When Pb_In (site 6 of 8) in trigonal ordered InTe0.25Se0.375S0.375 (space group #156) (doped with 4.17% lead) is calculated with PBEsol+D3(BJ), the theoretical maximum bandgap in the neighbourhood of the Fermi energy is 0.224 eV and the theoretical HOMO-LUMO gap is 0.000 eV.

Measurements on undoped ZnF2 (P42/mnm) find a band gap of 7.0 eV. When neutral v_F in α-PbO2-type zinc(II) fluoride (24-site supercell) is calculated with PBEsol (remark: doubtful: the moment doesn't fit the electron count, so bands are partly filled on this k-mesh), the theoretical maximum bandgap in the neighbourhood of the Fermi energy is 2.622 eV and the theoretical HOMO-LUMO gap is 0.000 eV.

When monoclinic ordered Sc0.6Al0.4N (space group #12) is calculated with HSE06, the theoretical maximum bandgap in the neighbourhood of the Fermi energy is 1.538 eV and the theoretical HOMO-LUMO gap is 1.538 eV.

When Al substituting for In (site 3 of 3) in In3GaS4 (space group P3m1) (1 in 12) is calculated with HSE06@PBE, the theoretical maximum bandgap in the neighbourhood of the Fermi energy is 1.700 eV and the theoretical HOMO-LUMO gap is 1.700 eV.

When Te_As (site 1 of 2) in trigonal As2B3Sb (space group #156) (sublattice concentration 1/8) is calculated with PBEsol, the theoretical maximum bandgap in the neighbourhood of the Fermi energy is 0.618 eV and the theoretical HOMO-LUMO gap is 0.000 eV.

In experiments on undoped PdSbSc (F-43m), the band gap is 0.23 eV. When neutral Sb_Sc in orthorhombic PdSbSc (space group #44) (+0.75% biaxial strain in the (110) plane of the ordered structure, 24-atom supercell) is calculated with PBEsol, the theoretical maximum bandgap in the neighbourhood of the Fermi energy is 0.294 eV and the theoretical HOMO-LUMO gap is 0.294 eV.

We ran HSE06@PBE on neutral v_Se in monoclinic CaSSe (space group #9) (24-site supercell) and found that its theoretical maximum bandgap in the neighbourhood of the Fermi energy is 1.690 eV and its theoretical HOMO-LUMO gap is 1.690 eV.

We ran HSE06@PBE on orthorhombic ordered Ge0.25Si0.75O2 (space group #65) and found that its theoretical maximum bandgap in the neighbourhood of the Fermi energy is 6.073 eV and its theoretical HOMO-LUMO gap is 6.073 eV.

When As_Te in cubic RuTeTi (space group #216) (sublattice concentration 1/8) is calculated with r²SCAN, the theoretical maximum bandgap in the neighbourhood of the Fermi energy is 0.923 eV and the theoretical HOMO-LUMO gap is 0.000 eV.

When cubic ordered InSb0.25P0.75 (space group #215) is calculated with B3LYP, the theoretical maximum bandgap in the neighbourhood of the Fermi energy is 0.955 eV and the theoretical HOMO-LUMO gap is 0.955 eV.

We ran r²SCAN on Al substituting for Si in GeSiO4 (space group C2) (1 in 6) and found that its theoretical maximum bandgap in the neighbourhood of the Fermi energy is 4.367 eV and its theoretical HOMO-LUMO gap is 0.061 eV.

Experiment gives undoped SiC (phase not stated) a band gap of 3.0 eV (indirect, at low temperature). We ran LDA on neutral Li_i in rhombohedral carborundum (space group #160) (biaxially strained by +2% in the (111) plane, cell of 54 atoms) and found that its theoretical maximum bandgap in the neighbourhood of the Fermi energy is 1.189 eV and its theoretical HOMO-LUMO gap is 0.000 eV.

When neutral K_Cs in cubic ordered Cs0.25K0.75Cl (space group #221) (32-site supercell) is calculated with HSE06, the theoretical maximum bandgap in the neighbourhood of the Fermi energy is 5.830 eV and the theoretical HOMO-LUMO gap is 5.830 eV.

We ran LDA on triclinic ordered Hf0.5Zr0.5Sn2S4Se2 (space group #1) and found that its theoretical maximum bandgap in the neighbourhood of the Fermi energy is 0.465 eV and its theoretical HOMO-LUMO gap is 0.465 eV.

We ran r²SCAN on InAl3N4 (space group P3m1) and found that its theoretical maximum bandgap in the neighbourhood of the Fermi energy is 1.839 eV and its theoretical HOMO-LUMO gap is 1.839 eV.

When Se substituting for P (next to 2 Al and 2 In) in InGaAlP3 (space group Imm2) (1 in 15) is calculated with LDA, the theoretical maximum bandgap in the neighbourhood of the Fermi energy is 1.087 eV and the theoretical HOMO-LUMO gap is 0.000 eV.